Y2ZnS4 (Fd-3m); PET-OMat-S+D3(BJ) (machine-learned potential); formation energy: -1.80 eV/atom
cubic cesium hexachloroplatinate (Cs2PtCl6) (Fm-3m); r²SCAN (remark: doubtful: it includes the strain energy of another functional's geometry); formation energy: -1.52 eV/atom
hexagonal GaFe3Ti2 (P63/mmc); PBE (remark: doubtful); formation energy: -0.38 eV/atom
monoclinic HgPtPdTe3 (C2/m); PW91; formation energy: -0.27 eV/atom
orthorhombic MoTa2Si6 (C222); PBE (remark: doubtful: it includes the strain energy of another functional's geometry); formation energy: -0.45 eV/atom
AsPI6 (R3); LDA; formation energy: -0.52 eV/atom
rhombohedral Mo2VTaO11 (R3m); LDA; formation energy: -2.50 eV/atom
MoSeTe (Cm), sheet, 1 layer; LDA (remark: doubtful: it includes the strain energy of another functional's geometry); formation energy: -0.43 eV/atom
MoO3-II (P21/m), sheet, 1 layer; r²SCAN (remark: doubtful: it includes the strain energy of another functional's geometry); formation energy: -2.08 eV/atom
orthorhombic barium bromide; r²SCAN; formation energy: -2.67 eV/atom; vs experiment: formation enthalpy = -757.3 kJ/mol (298 K)
Sc5InN6 (C2/m); vdW-DF-cx; formation energy: -1.99 eV/atom
NiHg2CdPb2 (R-3m); PBEsol; formation energy: 0.11 eV/atom
Sc3AlN4 (R-3m); PET-OMat-S+D3(BJ) (machine-learned potential); formation energy: -1.91 eV/atom
rhombohedral HfSnO3 (R-3), 2D sheet, 1L nanosheet; r²SCAN+rVV10 (remark: doubtful: it includes the strain energy of another functional's geometry); formation energy: -2.81 eV/atom
rutile titanium dioxide (P42/mnm); PBE (remark: doubtful: it includes the strain energy of another functional's geometry); formation energy: -2.99 eV/atom; vs experiment: formation enthalpy = -943.9 kJ/mol (298 K, CODATA review of thermochemical data)
Fe2Ni2B3 (C2/c); TPSS (remark: doubtful: it includes the strain energy of another functional's geometry); formation energy: -0.24 eV/atom
rhombohedral W2MoC3 (R32); r²SCAN (remark: doubtful: it includes the strain energy of another functional's geometry); formation energy: -0.21 eV/atom
orthorhombic ordered Ba1.5Ca0.5ZnN2 (Amm2); LDA; formation energy: -0.71 eV/atom
thorutite (thorium titanate); MACE-MPA-0 (machine-learned potential); formation energy: -3.50 eV/atom; vs experiment: formation enthalpy = -3097 kJ/mol (298 K, oxide melt drop solution calorimetry)
ScAlBr2Cl4 (P-1); PW91 (remark: doubtful: it includes the strain energy of another functional's geometry); formation energy: -1.67 eV/atom
FeSi-type ruthenium monosilicide (P213); PBE; formation energy: -0.63 eV/atom; vs experiment: RuSi (phase not stated): formation enthalpy = -67 kJ/mol (298 K)
3R-MoSe2 (R3m); MACE-MPA-0 (machine-learned potential) (remark: doubtful: it includes the strain energy of another functional's geometry); formation energy: -0.67 eV/atom; vs experiment: MoSe2 (P63/mmc): formation enthalpy = -234.2 kJ/mol (powder, 298.15 K, fluorine-combustion calorimetry)
tetragonal BNbS4 (I41/amd); MACE-MPA-0 (machine-learned potential); formation energy: -0.56 eV/atom
rhombohedral ordered Cd0.5Hg0.5Se0.5Te0.5 (R3m); PBE; formation energy: -0.36 eV/atom